Simulation summary

[vdW-DF2] ZnTe (zinc telluride) (space group F-43m): V/N = 32.2 Å³ per atom [experiment: volume = 28.22 Å³/atom (diffraction)]